Calculated properties

RuFeP$_{4}$ (space group #10) by PBEsol → Debye temperature from elastic constants 712.9 K
InNbO$_{4}$ (space group #9) by HSE06 → computed E$_{g}$ 4.40 eV
Mg$_{4}$CdS$_{3}$Se$_{2}$ (space group #160) by HSE06 → computed lowest direct bandgap 2.914 eV
Ti$_{2}$Si$_{5}$C$_{7}$ (space group #160) by r²SCAN → electron effective mass m* 0.52 m_e
Fe$_{3}$In (space group #194), ↑↑ spin arrangement by LDA → average volume per atom 12.9 Å³ per atom
CrV3P4 (space group Pm), +2% biaxial strain in the (001) plane, other dimensions held by HSE06 → computed E$_{g}$ 0.00 eV
Cu2ZnGeS4 (space group Ama2, #40) by M06 → computed lowest direct bandgap 2.291 eV, median optical transition energy E$_{med}$ 7.150 eV [experimental value: Cu2ZnGeS4 (Pmn21): smallest direct gap = 2.38 eV (300 K, electrolyte electroreflectance)]
Ti4TaCrB4 (space group P3m1), on the lattice of Ti4TaCrC4 by r²SCAN → total magnetic moment per atom 0.13 Bohr magnetons per atom
ordered Sn$_{0.5}$Ge$_{0.4375}$Si$_{0.0625}$ (space group #156), +1% (11-20) biaxial strain by PBEsol → computed E$_{g}$ 0.00 eV
Ti$_{2}$FePt$_{9}$ (space group #123) by PBEsol (remark: not the ground state) → elastic stiffness c13 208.8 GPa, elastic stiffness c33 373.8 GPa, elastic stiffness c44 145.1 GPa, largest atomic spin magnetic moment 3.416 Bohr magnetons, ν$_{VRH}$ 0.308, polycrystalline longitudinal elastic wave velocity v$_{l}$ 4.823 km s⁻¹
CoPt$_{2}$Cu$_{3}$ (space group #47) by PET-OMat-S (machine-learned potential) → bulk modulus B$_{0}$ 176 GPa
Pd$_{5}$AuSb (space group #123) by PET-MAD-S 1.6 (machine-learned potential) → elastic stiffness c44 61.94 GPa, ν$_{VRH}$ 0.356, polycrystalline longitudinal elastic wave velocity v$_{l}$ 4.171 km s⁻¹, speed of sound (shear waves, polycrystal) 1.970 km s⁻¹, Debye temperature from elastic constants 256.3 K
V$_{2}$OH$_{2}$F$_{2}$ (space group #15) by optB88-vdW (remark: doubtful) → harmonic average of the effective mass of holes over crystal directions 4.267 m_e
Y$_{2}$IrNi$_{3}$ (space group #166) by PET-OMat-S (machine-learned potential) (remark: without LO-TO splitting) → ω$_{max}$(Γ) 255 cm⁻¹
Fe$_{6}$InSi (space group #166) by SevenNet-l3i5 (machine-learned potential) (remark: without LO-TO splitting) → ω$_{max}$(Γ) 384 cm⁻¹
ScHfIn (space group P4/nmm) by r²SCAN → average volume per atom 23.6 Å³ per atom
Cs$_{4}$RbLiO$_{2}$Se (space group #123) by HSE06 → ΔE$_{f}$ -1.13 eV/atom
La2PdAs2 (space group P63/mmc), at 0.5 GPa by WC → average volume per atom 24.5 Å³ per atom
Pb$_{2}$AlTaO$_{6}$ (space group #123) by rMS-RPBEl → average volume per atom 12.5 Å³ per atom
SrPtGe (space group #198) by HSE06 → electronic density of states near the Fermi level (within about 0.4 eV) 0.186 states/eV per atom
Co$_{2}$Pd$_{3}$Fe (space group #25), uniaxially strained by -0.5% along [001] by MACE-MPA-0 (machine-learned potential) → average volume per atom 13.6 Å³ per atom
CaMoO$_{4}$ (space group #88), under an applied pressure of 16 GPa by PET-OMat-S (machine-learned potential) → average volume per atom 11.6 Å³ per atom [experimental value: CaMoO4 (I41/a) at ambient pressure: volume = 12.99 Å³/atom (298 K, diffraction)]
Y$_{3}$PBi$_{2}$ (space group #164) by SevenNet-0 (machine-learned potential) → shear modulus (VRH average) 23.97 GPa, polycrystalline Young's modulus (Hill) 63.96 GPa, elastic stiffness c11 86.21 GPa, elastic stiffness c12 39.34 GPa, elastic stiffness c13 59.40 GPa, elastic stiffness c33 105.7 GPa
C$_{14}$H$_{14}$Cl$_{2}$ZnN$_{2}$O (space group #2) by HSE06+D3 → computed E$_{g}$ 2.84 eV